We ran HSE06@PBE on CaSrO4 (I422) (uniaxially strained by -1.5% along [001]) and found that its theoretical minimum direct energy gap is 5.342 eV.

When YZr (P-6m2) is calculated with DFT-r2SCAN, the theoretical energy gap is 0.00 eV.

We ran PET-OMat-S (machine-learned potential) on TiRhAl2 (R-3m) and found that its VRH shear modulus G is 40.31 GPa, its VRH Young's modulus is 108.5 GPa, its C11 is 184.5 GPa, its C12 is 51.39 GPa, its C13 is 93.78 GPa and its C33 is 235.2 GPa.

We ran DFT-PBE on ZnSiO3 (zinc metasilicate) (Cm) (remark: doubtful: it includes the strain energy of another functional's geometry) and found that its formation energy is -1.92 eV atom⁻¹. In experiments on ZnSiO3 (phase not stated), the formation enthalpy is -294.6 kcal/mol (298 K).

When ZrGeO4 (zirconium orthogermanate) (P21/c) is calculated with LAK, the electron effective mass m* is 0.55 m0.

We ran DFT-PBEsol on InGa3Al2P6 (P-4m2) (-2% biaxial strain in the (110) plane) and found that its unit-cell parameter a is 3.902 Å, its cell parameter along the c axis is 16.25 Å, its ρ is 3.786 g cm⁻³, its mean nearest-neighbour (NN) spacing is 2.363 Å, its minimum first-shell coordination distance d_min of Al is 2.355 Å and its longest Al bond length in the first coordination shell is 2.355 Å.

We ran DFT-PBEsol on NaCl-type molybdenum mononitride and found that its volume per atom is 9.9 Å3/atom. Experiment gives MoN (P63mc) a volume of 10.01 Å³/atom (diffraction).

We ran DFT-PBEsol on YSc2In2N5 (R3m) (+3% biaxial strain parallel to (0001)) and found that its electron effective mass m* is 0.61 m0.

When TaNbCo6 (P4/mmm) (+2.4% biaxial strain parallel to (100)) is calculated with DFT-r2SCAN, the volume per atom is 12.0 Å3/atom.

We ran PET-OMAD-S (machine-learned potential) on Ga2AlBN4 (P3m1) and found that its K_0 is 211 GPa.

We ran MACE-MPA-0 (machine-learned potential) on WVSn2S8 (C2/m) and found that its K_0 is 38 GPa.

When Cs2CdPbBr6 (Fm-3m) (-1% biaxial strain parallel to (001)) is calculated with LAK, the theoretical energy gap is 2.56 eV.

We ran DFT-PBE on Ag3Cu3Sn2 (Pmm2) (-1% biaxial strain in the (001) plane) and found that its N(E) within ~0.2 eV of E_F is 0.270 states/eV per atom.

We ran DFT-r2SCAN on TeMoO6 (P4/mbm) and found that its theoretical energy gap is 0.57 eV.

We ran GW (G0W0 from PBEsol) on CaBe2As2 (P-3m1) and found that its theoretical minimum direct energy gap is 2.361 eV.

When Mo2Fe21C6 (Fm-3m) is calculated with DFT-PBE, the unit-cell parameter a is 10.46 Å. In the lab, it shows a = 10.63 Å (Cr23C6 type).

We ran DFT-PBEsol on AlNO4 (I-4) and found that its K_0 is 51 GPa.

When W2Mo2SeTe7 (P3m1) (-1% biaxial strain parallel to (0001)) is calculated with rev-vdW-DF2, the electron effective mass m* is 0.54 m0.

When CuGaC2O6 (R-3) (with the lattice vectors of CuInC2O6) is calculated with DFT-PBE, the mean nearest-neighbour (NN) spacing is 1.494 Å and the avg. NN distance at the Ga site (6 neighbors) is 2.061 Å.

When SnSiO4 (P2) is calculated with DFT-r2SCAN, the theoretical minimum direct energy gap is 2.861 eV.

When YGaAl2N4 (P-42m) is calculated with PET-OMAD-S+D3(BJ) (machine-learned potential), the K_0 is 169 GPa.

When Mg2SnGeO6 (R3) is calculated with rigid-ion Morse (force field), the VRH shear modulus G is 78.97 GPa, the VRH Young's modulus is 204.3 GPa, the C11 is 328.5 GPa, the C12 is 130.3 GPa, the C13 is 85.13 GPa and the C33 is 251.3 GPa.

When SnBiSbS4 (R3m) is calculated with r2SCAN+SOC, the N(E) within ~0.2 eV of E_F is 0.470 states/eV per atom.

When Ga2B4N5As (Cm) is calculated with rVV10, the formation energy is -0.58 eV atom⁻¹.

We ran WC on Al2CoCu (P4/mmm) and found that its net spin moment is 0.06 μ_B/atom.

We ran DFT-r2SCAN on Ta2MoVC4 (C2/m) (-1% biaxial strain parallel to (001)) and found that its longest C bond length in the first coordination shell is 2.227 Å and its out-of-plane strain normal to (001) is 0.598 %.

We ran DFT (LDA) on MnSe (manganese monoselenide) (P4/nmm) and found that its N(E) within ~0.2 eV of E_F is 0.712 states/eV per atom, its Fermi-surface average of v_F is 2.432 10⁵ m/s, its spin polarization P close to the Fermi level is 8.47 % and its maximum spin magnetic moment on a single atom is 1.235 μ_B.

When HfZr2CN2 (C2/c) is calculated with DFT-r2SCAN, the N(E) within ~0.4 eV of E_F is 0.262 states/eV per atom.

When TiMo (Cmmm) is calculated with DFT (LDA), the unit-cell parameter a is 3.104 Å, the cell parameter along the b axis is 4.602 Å, the cell parameter along the c axis is 4.203 Å, the ρ is 7.956 g cm⁻³, the mean nearest-neighbour (NN) spacing is 2.612 Å and the minimum first-shell coordination distance d_min of Ti is 2.612 Å.

We ran DFT (LDA) on Ge2SSe (P1) and found that its volume per atom is 20.5 Å3/atom.

When SiC (carborundum) (P-6m2) is calculated with DFT (LDA), the electron effective mass m* is 0.33 m0. Experiment gives SiC (α, P63mc) an electron mass of 0.6 m_e (averaged effective mass).

We ran HSE06@PBE on a sheet of GaSe (+1.2% biaxial strain in its plane) and found that its theoretical minimum direct energy gap is 2.782 eV.